First-principles data

Compound	Symmetry	System	Theory	Theoretical E$_{gap}$ [eV]	expt.
Rb$_{3}$AuBr$_{2}$	I4/mmm, no. 139	-	DFT-HSE06	3.46	-
KMgAs	P4/nmm	-	DFT-HSE06	1.95	-
Cs4Mn3V4O15	R-3	-	r²SCAN+U	2.11	-
Fe$_{2}$Hg$_{3}$Se$_{2}$	I4/mmm, no. 139	-	DFT-r2SCAN	0.50	-
lithium metaborate	Pna2$_{1}$, no. 33	-	DFT-r2SCAN	6.01	LiBO2 (P21/c): optical gap = 7.56 eV (vacuum-UV transmission cutoff)
KNaBr2	R-3m	-	r²SCAN+rVV10	4.95	-
LiCaInF$_{6}$	P$\bar{3}$1c, no. 163	-	DFT-r2SCAN	6.54	-
Mo$_{3}$Se$_{2}$I$_{2}$	P$\bar{1}$, no. 2	spin-unpolarized	DFT-r2SCAN	1.15	-
Ba$_{2}$SrI$_{6}$	P$\bar{6}$2m, no. 189	-	DFT-HSE06	3.70	-
ScB$_{2}$CO$_{6}$	P$\bar{1}$, no. 2	-	DD-r²SCANH	6.56	-
AuBF$_{4}$	Cmcm, no. 63	-	DFT-HSE06	2.44	-
CuSi$_{4}$P$_{3}$	Pc, no. 7	-	DFT-HSE06	0.73	-
NaSrAuGe	Ama2, no. 40	-	DFT-PBE	0.00	-
La2InTe4Cl	Pbam	-	DFT-HSE06	0.60	-
KNiO$_{2}$	C2/c, no. 15	-	r²SCAN+U	2.06	-
Sc2CoBe2	Immm	-	DFT-r2SCAN	0.00	-